Simulation summary

formula & space group & system & method & result & experiment \\
\hline
Ge₃Si₃N₈ & Pm & - & DFT (PBEsol) & lattice parameter a 7.844 Å; lattice constant b 3.006 Å; length of lattice vector c 7.872 Å; lattice angle β of the conventional cell 119.6 ° & - \\
W₂RuZr₃Si₃ & - & (010) thin film, about 12 Å thick ({10-10} on the underlying hexagonal axes) & DFT (PBE) & lattice parameter a 3.478 Å; lattice constant b 7.008 Å; average nearest-neighbor distance 2.595 Å; out-of-plane distance between the outermost atoms 10.71 Å & - \\
wurtzite ZnO & P63mc & S substituting for O, 1 in 18 & DFT (PBE) & lattice parameter a 3.307 Å; length of lattice vector c 5.349 Å; mean distance between the dopant and its 4 nearest neighbours 2.262 Å; volumetric strain based on volume per atom 2.776 % & - \\
Mo4S3Se2Te3 & Cm & - & rev-vdW-DF2 & lattice parameter a 26.96 Å; lattice constant b 3.337 Å; length of lattice vector c 5.764 Å & - \\
Ge₄SSeTe₂ & Cm & - & DFT (PBEsol) & lattice parameter a 13.28 Å; lattice constant b 4.024 Å; length of lattice vector c 7.106 Å; volumetric mass density 5.833 g/cc; average nearest-neighbor distance 2.647 Å; lattice angle β of the conventional cell 99.91 ° & - \\
NbMo2 & Fmmm & Ta substituting for Nb, 8.33% Ta & DFT (PBE) & lattice parameter a 3.202 Å; lattice constant b 4.565 Å; length of lattice vector c 13.52 Å; mean distance between the dopant and its 8 nearest neighbours 2.797 Å; volumetric strain based on volume per atom 0.040 % & - \\
GeSiO₄ & I-4 & - & r2SCAN meta-GGA & lattice parameter a 4.968 Å; length of lattice vector c 7.455 Å; volumetric mass density 2.973 g/cc; average nearest-neighbor distance 1.641 Å; average nearest-neighbor distance around O (CN = 2) 1.680 Å & - \\
magnesium carbodiimide & R-3m & - & r2SCAN meta-GGA & lattice parameter a 3.256 Å; length of lattice vector c 14.13 Å & a = 3.273, c = 14.128 Å (powder X-ray diffraction) \\
In2Al3 & P-1 & - & DFT (PBEsol) & lattice parameter a 3.050 Å; lattice constant b 5.697 Å; length of lattice vector c 6.250 Å; volumetric mass density 5.043 g/cc; average nearest-neighbor distance 2.842 Å; average nearest-neighbor distance around In (CN = 12) 3.170 Å & - \\
HfNb₃O₈ & Immm & substitutional F impurity at the O site (site 3 of 5), 1 in 16 & r2SCAN meta-GGA & lattice parameter a 7.032 Å; lattice constant b 6.902 Å; length of lattice vector c 11.99 Å; mean distance between the dopant and its 3 nearest neighbours 2.270 Å; volumetric strain based on volume per atom 0.751 % & - \\
InAlN₂ & Cm & substitutional C impurity at the N site (site 3 of 4), 1 in 16 & r2SCAN meta-GGA & lattice parameter a 12.22 Å; lattice constant b 3.288 Å; length of lattice vector c 5.808 Å; mean distance between the dopant and its 4 nearest neighbours 2.081 Å; volumetric strain based on volume per atom 0.805 % & - \\
2H-MoTe2 & P63/mmc & - & r²SCAN+rVV10 & lattice parameter a 3.546 Å; length of lattice vector c 14.20 Å & a = 3.517 Å (trigonal prismatic coordination) \\